Calculated properties

Within PET-OMAD-S+D3(BJ) (machine-learned potential), AsSeBr in P6$_3$mc, No. 186 is found to have a volume of 24 Å³ per atom.
In the lab, CClN (Pmmn) at ambient pressure shows a volume of 21.63 Å³/atom (diffraction). Within PBEsol+D3(BJ), CClN in Pmmn, No. 59 (at 4.5 GPa) is found to have a volume of 15 Å³ per atom.
Within r2SCAN, SnTi$_2$Cd$_2$O$_8$ in C2/m, No. 12 is found to have a volume of 13 Å³ per atom.
Within r2SCAN+D3(BJ), MoWTaS$_6$ in Cm, No. 8 (-1% biaxial strain in the (001) plane) is found to have a volume of 18 Å³ per atom.
Ni$_3$PdZr$_3$As$_4$ in Pm, No. 6 was studied in r2SCAN, where its volume equals 17 Å³ per atom.
Within MACE-MPA-0 (machine-learned potential), Ni$_2$IrSi$_4$ in R$\bar{3}$m, No. 166 is found to have a volume of 14 Å³ per atom.
HfGeN$_2$O in Cc, No. 9 (-1% biaxial strain in the (001) plane) was studied in HSE06, where its volume equals 17 Å³ per atom.
Within r2SCAN, ZrSi2GeO8 in Cm is found to have a volume of 10 Å³ per atom.
Within SOGGA, BaCaTaNbO6 in F-43m (+1% uniaxial strain along [001]) is found to have a volume of 13 Å³ per atom.
Zr2Ti2MoC4 in Cm (-1.5% biaxial strain in the (001) plane) was studied in PBEsol, where its volume equals 12 Å³ per atom.
Hg$_2$Pb$_2$SSe$_3$ in Cm, No. 8 was studied in SCAN+rVV10 (remark: doubtful: it relaxed to a cell whose proportions differ from the given one's by over 8%), where its volume equals 27 Å³ per atom.
Au$_3$B$_2$ in Imma, No. 74 was studied in PBEsol, where its volume equals 14 Å³ per atom.
CoSr$_2$AsO$_6$ in I4/m, No. 87 was studied in r2SCAN (remark: not the ground state), where its volume equals 11 Å³ per atom.
Within r2SCAN, Cr$_5$Ta$_3$ in Cmmm, No. 65 (-1.5% uniaxial strain along [010]) is found to have a volume of 14 Å³ per atom.
Ta$_5$HfSi$_4$ in P4/m, No. 83 was studied in optPBE-vdW, where its volume equals 16 Å³ per atom.
PbW$_3$ in Pm$\bar{3}$n, No. 223 (+1% biaxial strain in the (111) plane) was studied in r2SCAN, where its volume equals 17 Å³ per atom.